Calculated properties

| Compound | Symmetry | System | Method | Result | lab value |
|---|---|---|---|---|---|
| Zr3Sc3Ru2Pt4 | I4/mmm | - | LDA | density of states within about 0.4 eV of the Fermi energy 0.628 states/eV per atom | - |
| ordered Hf0.5Ti0.5Ru | Fm-3m | (001) in-plane biaxial strain of +1.2% | LDA | density of states within about 0.2 eV of the Fermi energy 0.234 states/eV per atom | - |
| SrZnO2 | Cmcm | - | MGGAC | calculated minimum direct band gap 2.973 eV | SrZnO2 (Pnma): band gap 3.95 eV (nanostructure, optical absorption edge) |
| Au2CuSbSe4 | I-42m | under 0.5 GPa | GGA-PBEsol | lowest optical phonon frequency at Γ (imaginary shown as negative) 24.17 1/cm | - |
| RhNi2Co3 | P4/mmm | - | r²SCAN+rVV10 | cell volume per atom 11.3 Å3/atom | - |
| Be4SO3 | Amm2 | - | HSE | calculated minimum direct band gap 4.199 eV | - |
| BaSnF6 | Fm-3m | (001) in-plane biaxial strain of -1.6% | PBEsol+D3 | strain energy 5.174 meV atom⁻¹; ⟨σ∥⟩ (tension positive) -2.350 GPa | - |
| CaPbSO6 | P312 | - | HISS+SOC | calculated minimum direct band gap 4.553 eV | - |
| Cu3AsS4 | I-42m | uniaxial [100] strain of +3%, laterally clamped | HSE03 | strain energy 5.061 meV atom⁻¹; tension-positive uniaxial stress 2.872 GPa | - |
| SrMg2Sn2 | I4/mmm | +1.2% uniaxial strain along [110] | LAK | cell volume per atom 29.1 Å3/atom | - |
| Hg4S2SeTe | Cm | in the Pb4S2SeTe lattice | r²SCAN | lowest optical phonon frequency at Γ (imaginary shown as negative) -120.2 1/cm | - |
| Mo3As | Pm-3n | - | PBEsol+DMFT | calculated bandgap 0.00 eV | - |